CdHg3S4 in P-43m; Stillinger-Weber (force field); cell volume per atom 25 Å3/atom
WTa2Nb4 in C2/m; DFT-PBEsol; cell volume per atom 17 Å3/atom
In2Cu2Hf2Se5S in Pm; DFT-PBEsol; cell volume per atom 23 Å3/atom
Sc6Co3As2P in C2; vdW-DF3-opt2; cell volume per atom 17 Å3/atom
Zr8CuNiGa2 in P422; PET-OMat-S (machine-learned potential); cell volume per atom 20 Å3/atom
LiCu8 in C2/m; GFN1-xTB (tight binding); cell volume per atom 14 Å3/atom
Ni2AgAl3 in P4/mmm; r2SCAN+rVV10; cell volume per atom 13 Å3/atom
Mg3ZnHgSTe4 in Cm; DFT-PBEsol; cell volume per atom 30 Å3/atom
zirconium(II) bromide in R-3; r2SCAN+D3(BJ); cell volume per atom 27 Å3/atom
LaSn2O6 in I-42m; DFT-r2SCAN; cell volume per atom 14 Å3/atom
BaMgS2O8 in R-3; DFT-PBEsol; cell volume per atom 13 Å3/atom
elemental lead in I4_1/amd; PET-MAD-S 1.6 (machine-learned potential); cell volume per atom 32 Å3/atom; vs measured: Pb (Fm-3m): volume 30.33 Å³/atom (diffraction)
Pb2BiI in R-3m; PET-MAD-S 1.6 (machine-learned potential); cell volume per atom 38 Å3/atom
TaPt in P4/nmm; DFT-PBEsol; cell volume per atom 16 Å3/atom
InGa3Se4 in Pm-3m; DFT-r2SCAN; cell volume per atom 22 Å3/atom
CrGeO4 in I4_1md; DFT-HSE06; cell volume per atom 9 Å3/atom